DFT results

formula & symmetry & case & method & remark & result & experimental value \\
\hline
Mg2Pb & Fm-3m & -1.5% uniaxial strain along [001] & PBEsol & without LO-TO splitting & highest Γ-point phonon frequency 213 1/cm & - \\
rhombohedral CuNa$_3$I$_4$ & R$\bar{3}$m, rhombohedral & - & PET-OMat-S (machine-learned potential) & - & volume per atom 31.4 Å^3/atom & - \\
hexagonal ScGa$_2$N$_3$ & P6$_3$mc, hexagonal & - & r²SCAN & - & electron effective mass 0.22 m₀ & - \\
Hf2ZrNbO8 & Pmm2 & +1.6% biaxial strain in the (001) plane, other dimensions held & PET-OMat-S (machine-learned potential) & - & total energy per atom referenced to zero strain 9.830 meV atom⁻¹; mean in-plane normal stress in the tension-positive convention 8.471 GPa & - \\
bcc iron & Im$\bar{3}$m, cubic & - & PBEsol & - & C$_{12}$ 172.1 GPa; C$_{44}$ 127.5 GPa; largest atomic spin magnetic moment 2.086 μB; Poisson's ratio (Voigt–Reuss–Hill average) 0.298; longitudinal sound speed in the polycrystalline material 6.493 km s⁻¹; v$_t$ (polycrystal) 3.480 km s⁻¹ & C12 = 141 GPa (α, single crystal), C44 = 116 GPa (α (ferrite), single crystal), ordered moment = 2.2 μB (bcc, for Fe, 0 K, neutron diffraction), Poisson's ratio = 0.291 (bcc), longitudinal speed of sound = 5950 m/s (298 K, electrolytic iron), transverse speed of sound = 3.26 km/s (polycrystal) \\
rhombohedral SnGe & R$\bar{3}$m, rhombohedral & +1.5% equibiaxial strain in (0001) & PBEsol & - & volume per atom 29.2 Å^3/atom & - \\
cubic SnTiBa$_2$O$_6$ & Fm$\bar{3}$m, cubic & at a pressure of 6 GPa & PET-OMat-S (machine-learned potential) & - & min. optical phonon freq. at Γ (imag. as negative) 126.9 1/cm & - \\
hexagonal WSSe & P$\bar{6}$m2, hexagonal & -1% equibiaxial strain in (0001) & PBE+D3(BJ) & - & electron effective mass 0.44 m₀ & - \\
tetragonal HgPt$_5$P & P4/mmm, tetragonal & +2.4% equibiaxial strain in (001) & PBE & - & volume per atom 16.7 Å^3/atom & - \\
orthorhombic TiZrHf$_2$O$_8$ & Cmm2, orthorhombic & uniaxial strain ∥ [100]: -3% & PET-MAD-S 1.6 (machine-learned potential) & - & total energy per atom referenced to zero strain 13.80 meV atom⁻¹; uniaxial stress σ (positive in tension) -12.45 GPa & - \\
B4 magnesium oxide & - & biaxially strained by +3% in the (11$\bar{2}$0) plane, cell otherwise fixed & vdW-DF & - & computed direct band gap 3.222 eV & unstrained MgO (Fm-3m): band gap = 7.7 eV (approximate) \\
monoclinic SnSi$_3$CGe$_3$ & Cm, monoclinic & uniaxial strain ∥ [001]: -1.2% & PBE & - & lattice parameter along the a axis 12.70 Å; unit-cell edge length b 3.892 Å; lattice constant c 6.626 Å; D$_{calc}$ 4.453 g/cm^3; mean distance to the closest neighbouring atom 2.201 Å; shortest C nearest-neighbour distance 1.911 Å & - \\
L10 FeNi & - & input structure: Cmmm, No. 65 & MEAM (force field) & - & volume per atom 11.5 Å^3/atom & volume = 11.49 Å³/atom (diffraction) \\
rock-salt rubidium chloride & - & -1.5% equibiaxial strain in (001) & HSE06 & - & computed band gap 6.34 eV & unstrained RbCl (NaCl structure, Fm-3m): band gap = 8.35 eV \\
monoclinic Sn$_2$GeSi$_7$ & Cm, monoclinic & - & PBE & - & shortest Si nearest-neighbour distance 2.371 Å; longest Si bond length in the first coordination shell 2.620 Å & - \\
B20 CoSi & P213 & at 8 GPa & PBE & - & volume per atom 10.5 Å^3/atom & - \\